{"compound": "BaCu₂Rh (112̄0)", "space_group": "R3̄m", "system": "8.5 Å thick layer", "method": "HSE06 hybrid DFT", "computed band gap [eV]": 0.00}
{"compound": "RhTi₂ (110)", "space_group": "I4/mmm", "system": "4.3 Å thick layer", "method": "r2SCAN meta-GGA", "computed band gap [eV]": 0.00, "experimental value": "bulk RhTi2 (phase not stated): band gap = 0 eV (a metal, no gap)"}
{"compound": "LaNb2O6", "space_group": "C2/m", "system": "(010) surface, 8.1 Å film", "method": "HSE06 hybrid DFT", "computed band gap [eV]": 1.44}
{"compound": "CNb₂Ti", "space_group": "P6₃/mmc", "method": "HSE06 hybrid DFT", "computed band gap [eV]": 0.00}
{"compound": "Ga3AlPAs3", "space_group": "Pmm2", "method": "HSE06 hybrid DFT", "computed band gap [eV]": 1.87}
{"compound": "CoIr₃ (100)", "space_group": "Imm2", "system": "5.4 Å thick layer", "method": "HSE12s", "computed band gap [eV]": 0.00}
{"compound": "FH₂K₃ (100)", "space_group": "Immm", "system": "9.7 Å thick layer", "method": "r2SCAN+rVV10", "computed band gap [eV]": 3.22}
{"compound": "AuCu3-type UPb3", "space_group": "Pm-3m", "method": "HSE06 hybrid DFT", "remark": "not the ground state", "computed band gap [eV]": 0.00, "experimental value": "band gap = 0 eV (a metal, no gap)"}
{"compound": "Sb₃Y₂Zr (001)", "space_group": "I4/mmm", "system": "9.0 Å thick layer", "method": "HSE06 hybrid DFT", "computed band gap [eV]": 0.00}
{"compound": "KSe₄Sn₂", "space_group": "Cm", "method": "HSE06 hybrid DFT", "computed band gap [eV]": 2.06}
{"compound": "AgNiPt₂ (112̄0)", "space_group": "R3̄m", "system": "6.8 Å thick layer", "method": "HSE06 hybrid DFT", "computed band gap [eV]": 0.00}
{"compound": "NbMoCo5Pt", "space_group": "P1", "method": "r2SCAN meta-GGA", "computed band gap [eV]": 0.00}
{"compound": "AsGa₃In₂P₄ (100)", "space_group": "Imm2", "system": "4.0 Å thick layer", "method": "HISS", "computed band gap [eV]": 2.40}
{"compound": "Bi8TeSe3S2", "space_group": "Pm", "method": "rev-vdW-DF2", "computed band gap [eV]": 0.00}
{"compound": "CoSb2O3Br2", "space_group": "P-1", "system": "sheet, 1 layer", "method": "HSE06 hybrid DFT", "remark": "not the ground state", "computed band gap [eV]": 3.48}
{"compound": "blue gold (AuIn₂)", "system": "(311)-oriented surface, 11.8 Å thick layer", "method": "HSE06 hybrid DFT", "computed band gap [eV]": 0.00, "experimental value": "bulk AuIn2 (Fm-3m): band gap = 0 eV (a metal, no gap)"}
{"compound": "CoNi₂Zn (101̄0)", "space_group": "R3̄m", "system": "5.1 Å thick layer", "method": "HSE06 hybrid DFT", "computed band gap [eV]": 0.00}
{"compound": "MgYAu2Zn2", "space_group": "P-3m1", "method": "HSEsol", "computed band gap [eV]": 0.00}
{"compound": "O₈SiTi₃", "space_group": "Immm", "method": "QSGW", "computed band gap [eV]": 3.97}
{"compound": "K2O", "space_group": "P42/mnm", "method": "PBEsol+D3(BJ)", "computed band gap [eV]": 0.67}
{"compound": "Li2TlAsSe3S", "space_group": "Cm", "method": "SCAN0", "computed band gap [eV]": 2.76}
{"compound": "Hg₂MgSSe₂ (010)", "space_group": "Cmc2₁", "system": "10.9 Å thick layer", "method": "DFT (PBEsol)", "computed band gap [eV]": 1.01}
{"compound": "Bf-BTi", "method": "DFT-LDA", "computed band gap [eV]": 0.00, "experimental value": "BTi (Pnma): band gap = 0 eV (a metal, no gap)"}
{"compound": "Al₁₂Si (001)", "space_group": "Im3̄", "system": "11.4 Å thick layer", "method": "HSE06 hybrid DFT", "computed band gap [eV]": 0.00}
{"compound": "Sc3Ni2Ga", "space_group": "P4/mmm", "system": "(110) surface, 4.5 Å film", "method": "HSE06 hybrid DFT", "computed band gap [eV]": 0.00}
{"compound": "Al₂IrTi", "system": "(100) thin film, approximately 8 Å thick", "method": "HSE06 hybrid DFT", "computed band gap [eV]": 0.00}
{"compound": "CdO₂Sn (001)", "space_group": "P2₁/m", "system": "15.3 Å thick layer", "method": "HSE06 hybrid DFT", "computed band gap [eV]": 1.77}
{"compound": "Ba₂O₂S₂Si", "space_group": "P2₁/m", "method": "DFT-LDA", "computed band gap [eV]": 3.16}
{"compound": "Rh₅V", "space_group": "Amm2", "method": "HSE06 hybrid DFT", "computed band gap [eV]": 0.00}
{"compound": "AsGaIn₄P₄ (100)", "space_group": "I4̄m2", "system": "4.1 Å thick layer", "method": "HSE06 hybrid DFT", "computed band gap [eV]": 2.00}
{"compound": "Co₃Ga (100)", "space_group": "I4/mmm", "system": "3.6 Å thick layer", "method": "HSE06 hybrid DFT", "computed band gap [eV]": 0.00}
{"compound": "Pd₅Se (010)", "space_group": "C2/m", "system": "8.7 Å thick layer", "method": "HISS", "computed band gap [eV]": 0.00}